{"formula": "Rh2FeGa", "sg": "P4/mmm", "xc": "r2SCAN", "incompressibility [GPa]": 218}
{"formula": "Al4O2(BO4)(BO3)", "sg": "Cmc2_1", "xc": "r2SCAN", "r2SCAN-calculated ε_inf": 2.68}
{"formula": "monoclinic Cd(OH)2", "measured": "Cd(OH)2 (P-3m1): formation enthalpy = -134.06 kcal/mol, or -1.1627 eV/atom (298 K)", "xc": "r2SCAN", "formation energy [eV atom⁻¹]": -1.2}
{"formula": "La2NiHfO6", "sg": "P21/c", "xc": "r2SCAN", "maximum on-site magnetic moment [μ_B]": 1.66, "net magnetization [T]": 0.00, "energy of the lowest non-ferromagnetic order relative to the ferromagnetic state [meV per magnetic atom]": -6}
{"formula": "MgNi2O3(O2)", "sg": "Cmcm", "xc": "r2SCAN", "remark": "the magnetic order is undecided", "magnetic moment per atom [μB per atom]": 0.0}
{"formula": "BaCo10As6", "sg": "Pnma", "case": "(100) surface", "xc": "RPBE", "ΔE_H (RPBE) [eV]": -0.47, "ΔE_O (RPBE) [eV]": 0.24, "DFT-RPBE ΔΔE_ads(H − O) [eV]": -0.71}
{"formula": "Ni2TiRe2TeO14", "sg": "P-31c", "xc": "r2SCAN+U+rVV10", "formation energy [eV atom⁻¹]": -1.8}
{"formula": "TlCuO2", "sg": "R-3m", "xc": "r2SCAN", "magnetic moment per atom [μB per atom]": 0.0}
{"formula": "YSc2AlO6", "sg": "Cmc2_1", "xc": "HSE06", "calculated band-gap energy [eV]": 6.1}
{"formula": "BeSiP2", "sg": "I-42d", "xc": "r2SCAN", "volumetric mass density [g/cm3]": 2.46, "energy relative to competing phases [meV per atom]": -153, "E_coh per atom [eV atom⁻¹]": 4.26}
{"formula": "PdSO4", "sg": "C2/c", "xc": "r2SCAN", "magnetic moment per atom [μB per atom]": 0.0}
{"formula": "Y3Zr2Sn3 (10-10)", "sg": "P6_3/mcm", "xc": "r2SCAN", "WF [eV]": 3.2}
{"formula": "CsScSe2", "sg": "R-3m", "xc": "r2SCAN+rVV10", "volume per atom [A^3/atom]": 29}
{"formula": "KMgB3O6", "sg": "C222_1", "xc": "r2SCAN", "magnetic moment per atom [μB per atom]": 0.0}
{"formula": "Cu3S2", "sg": "R-3m", "xc": "r2SCAN, harmonic", "r2SCAN frequency of the lowest optical mode at Γ (negative values denote imaginary frequencies) [cm-1]": 29, "highest q = 0 phonon frequency from the analytic part of the r2SCAN dynamical matrix [cm-1]": 334, "r2SCAN minimum phonon frequency ω_min over cell-doubling modes (< 0 if imaginary) [cm-1]": 17, "frequency of the leading phonon instability in r²SCAN (negative, 0 if no mode is unstable) [cm-1]": 0, "maximum phonon wavenumber at the r2SCAN level [cm-1]": 334, "r2SCAN phonon frequency averaged over all modes [cm-1]": 165}
{"formula": "B2 YIr", "measured": "formation enthalpy = -132 kJ/mol (powder, direct synthesis calorimetry at 1473 K)", "xc": "r2SCAN", "formation energy [eV atom⁻¹]": -0.9}